Computed values

Calculations on chalcopyrite CuTlTe2 (+1.12% shear strain between [100] and [001]) with MACE-MPA-0 (machine-learned potential) yield an energy difference ΔE with respect to the unstrained lattice of 0.197 meV/atom and a shearing stress of 0.174 GPa.

Calculations on Si2ZrGeO8 in I-42m with HSE06@PBE yield a calculated band gap of 5.4 eV.

Calculations on CePt in Pm-3m with rSCAN (remark: doubtful: it includes the strain energy of another functional's geometry) yield an E_f of -1.0 eV/atom. Experiment gives CePt (Cmcm) a formation enthalpy of -207.6 kJ/mol (298 K, high temperature calorimetry).

Calculations on β-MgMoO4 (+4.5% uniaxial strain along [100], other dimensions held) with SevenNet-l3i5 (machine-learned potential) yield an energy difference ΔE with respect to the unstrained lattice of 11.21 meV/atom and an applied uniaxial stress (σ > 0 for tension) of 5.488 GPa.

Calculations on UCo2In in Fm-3m with r²SCAN (remark: doubtful) yield an E_f of 0.0 eV/atom.

Calculations on Sc2Zr3Co2 in C2/m with HSE06 yield a cell volume per atom of 20 Å3/atom.

With r²SCAN, we obtain for Zr5Tl in Cmmm (+2.4% biaxial strain in the (010) plane) a lattice parameter a of 4.569 angstrom, a lattice parameter b of 13.47 angstrom, a c-axis lattice parameter of 4.522 angstrom, a volumetric mass density of 7.884 g/cc, a mean NN distance of 3.179 angstrom and a minimum first-shell distance around Zr of 3.176 angstrom.

Calculations on PuAl2 in P6/mmm with PBEsol (remark: not the ground state; doubtful) yield a mean density of states in a window of roughly ±0.2 eV centred on EF of 1.576 states/eV per atom.

Calculations on CdIn4P4S in R3m with PBEsol+D3 yield an electron effective mass m* of 0.06 m_e.

With r²SCAN, we obtain for MnO in R-3m (-3.6% biaxial strain in the (0001) plane) a cell volume per atom of 10 Å3/atom. Experimentally, unstrained MnO (Fm-3m) has a volume of 10.97 Å³/atom (diffraction).

With PBEsol, we obtain for Ge5SSe3Te in R3m (at 4 GPa) a cell volume per atom of 21 Å3/atom.

With r²SCAN, we obtain for CuCo5 in Cmmm (+2.25% biaxial strain in the (100) plane) a cell volume per atom of 11 Å3/atom.

Calculations on TiRh4Zn2Ge in P4/mmm with HSE06 yield a calculated band gap of 0.0 eV.

With optB88-vdW, we obtain for RePd5 in Cmmm (+2.4% biaxial strain in the (001) plane, other dimensions held) a calculated band gap of 0.0 eV.

With LDA, we obtain for IrCoCu2Al6 in P3m1 (remark: doubtful: it includes the strain energy of another functional's geometry) an E_f of -0.5 eV/atom.

With HSE06, we obtain for GaCdBi2 in Fm-3m a cell volume per atom of 27 Å3/atom.